DFT results

[PBE] ordered Ga0.5Al0.5As0.5Sb0.5 [P3m1, trigonal], -1.6% equibiaxial strain in (0001) (remark: without LO-TO splitting): highest phonon wavenumber at q = 0 (without LO–TO splitting) = 325 1/cm
[PET-OMat-S (machine-learned potential)] AlHfW [P-6m2, hexagonal] (remark: without LO-TO splitting): highest phonon wavenumber at q = 0 (without LO–TO splitting) = 217 1/cm
[MACE-MPA-0 (machine-learned potential)] Ba2NbO6Pb [P4/mmm, tetragonal] (remark: without LO-TO splitting): highest phonon wavenumber at q = 0 (without LO–TO splitting) = 621 1/cm
[PBE] titania (TiO2) [P42/nmc, tetragonal] (remark: without LO-TO splitting): highest phonon wavenumber at q = 0 (without LO–TO splitting) = 633 1/cm; vs measured: TiO2 (rutile, P42/mnm): highest zone-centre phonon 826 cm⁻¹ (Raman)
[MACE-MPA-0 (machine-learned potential)] ordered GeHf0.5Ti0.5O3 [P4/mmm, tetragonal] (remark: without LO-TO splitting): highest phonon wavenumber at q = 0 (without LO–TO splitting) = 776 1/cm
[MACE-MPA-0 (machine-learned potential)] Co2Fe3Pt [P-3m1, trigonal] (remark: without LO-TO splitting): highest phonon wavenumber at q = 0 (without LO–TO splitting) = 255 1/cm
[PET-OMat-S (machine-learned potential)] ordered Fe2In0.5Al0.5B2 [Cmmm, orthorhombic] (remark: not the ground state; without LO-TO splitting): highest phonon wavenumber at q = 0 (without LO–TO splitting) = 921 1/cm
[PBEsol] Cl3Cs2Na [P-3m1, trigonal] (remark: without LO-TO splitting): highest phonon wavenumber at q = 0 (without LO–TO splitting) = 181 1/cm
[PET-OMat-S (machine-learned potential)] KAgVF6 [F-43m] (remark: without LO-TO splitting): highest phonon wavenumber at q = 0 (without LO–TO splitting) = 551 1/cm
[vdW-DF-cx] CNZr2 [P4/mmm, tetragonal] (remark: without LO-TO splitting): highest phonon wavenumber at q = 0 (without LO–TO splitting) = 523 1/cm
[PET-MAD-S 1.6+D3(BJ) (machine-learned potential)] ordered Sc0.8Ga0.2N [I4/mmm, tetragonal] (remark: without LO-TO splitting): highest phonon wavenumber at q = 0 (without LO–TO splitting) = 710 1/cm
[optB88-vdW] LaSc [P4/mmm, tetragonal], +2% (001) biaxial strain, out-of-plane dimension fixed (remark: without LO-TO splitting): highest phonon wavenumber at q = 0 (without LO–TO splitting) = 146 1/cm
[PET-OMAD-S (machine-learned potential)] YGa5N6 [P2/m] (remark: without LO-TO splitting): highest phonon wavenumber at q = 0 (without LO–TO splitting) = 663 1/cm
[optB88-vdW] tetragonal tungsten disilicide (remark: without LO-TO splitting): highest phonon wavenumber at q = 0 (without LO–TO splitting) = 423 1/cm; vs measured: WSi2 (I4/mmm): highest zone-centre phonon 450 cm⁻¹ (film, Raman scattering)
[PET-OMat-S (machine-learned potential)] Ru6W [I4/mmm, tetragonal] (remark: without LO-TO splitting): highest phonon wavenumber at q = 0 (without LO–TO splitting) = 213 1/cm
[rigid-ion Morse (force field)] cubic BZO [Pm-3m, cubic] (remark: without LO-TO splitting): highest phonon wavenumber at q = 0 (without LO–TO splitting) = 815 1/cm; vs measured: highest zone-centre phonon 516 cm⁻¹ (cubic perovskite, single crystal, infrared reflectivity with Kramers-Kronig analysis)
[PET-OMat-S (machine-learned potential)] AsAuCa [P63/mmc, hexagonal], +2% (10-10) biaxial strain, out-of-plane dimension fixed (remark: without LO-TO splitting): highest phonon wavenumber at q = 0 (without LO–TO splitting) = 190 1/cm
[PBE] MgZnO2 [R-3m], -2% biaxial strain in the (0001) plane (remark: without LO-TO splitting): highest phonon wavenumber at q = 0 (without LO–TO splitting) = 540 1/cm
[PET-OMAD-S (machine-learned potential)] ordered Zr0.5Ti0.5Si0.5Ge0.5 [Pmmm, orthorhombic] (remark: without LO-TO splitting): highest phonon wavenumber at q = 0 (without LO–TO splitting) = 307 1/cm
[optB88-vdW] molybdenum phosphide (MoP) [P-6m2, hexagonal], +2.4% equibiaxial strain in (0001) (remark: without LO-TO splitting): highest phonon wavenumber at q = 0 (without LO–TO splitting) = 381 1/cm; vs measured: unstrained MoP (P-6m2): highest zone-centre phonon 409 cm⁻¹ (single crystal, Raman at room temperature)
[rVV10] Ge2Te5V2 [P-3m1, trigonal] (remark: without LO-TO splitting): highest phonon wavenumber at q = 0 (without LO–TO splitting) = 177 1/cm
[PET-OMAD-S (machine-learned potential)] half-Heusler GePtTi (remark: without LO-TO splitting): highest phonon wavenumber at q = 0 (without LO–TO splitting) = 245 1/cm
[PET-MAD-S 1.6 (machine-learned potential)] AlBGaP3 [Imm2, orthorhombic] (remark: without LO-TO splitting): highest phonon wavenumber at q = 0 (without LO–TO splitting) = 662 1/cm
[AM05] CuPd3 [Pmmm, orthorhombic] (remark: without LO-TO splitting): highest phonon wavenumber at q = 0 (without LO–TO splitting) = 231 1/cm
[PET-OMAD-S+D3(BJ) (machine-learned potential)] ordered W0.5Mo0.5Se2 [P-6m2, hexagonal], +2.25% (0001) biaxial strain, out-of-plane dimension fixed (remark: without LO-TO splitting): highest phonon wavenumber at q = 0 (without LO–TO splitting) = 347 1/cm
[PBEsol] GaAlN2 [P3m1] (remark: without LO-TO splitting): highest phonon wavenumber at q = 0 (without LO–TO splitting) = 700 1/cm
[SevenNet-0 (machine-learned potential)] TiTaNbAl9 [Fmm2] (remark: without LO-TO splitting): highest phonon wavenumber at q = 0 (without LO–TO splitting) = 330 1/cm
[r²SCAN] Al4As3P [P-43m] (remark: without LO-TO splitting): highest phonon wavenumber at q = 0 (without LO–TO splitting) = 401 1/cm
[PBEsol] GeRuSi [F-43m] (remark: without LO-TO splitting): highest phonon wavenumber at q = 0 (without LO–TO splitting) = 230 1/cm
[PET-OMAD-S (machine-learned potential)] AlCu [P4/mmm, tetragonal], -1% equibiaxial strain in (110) (remark: doubtful: it relaxed to a cell whose proportions differ from the given one's by over 8%; without LO-TO splitting): highest phonon wavenumber at q = 0 (without LO–TO splitting) = 271 1/cm
[revPBE] RuCoAl2 [P4/mmm] (remark: without LO-TO splitting): highest phonon wavenumber at q = 0 (without LO–TO splitting) = 368 1/cm
[r²SCAN] WC-type NbN [P-6m2] (remark: without LO-TO splitting): highest phonon wavenumber at q = 0 (without LO–TO splitting) = 534 1/cm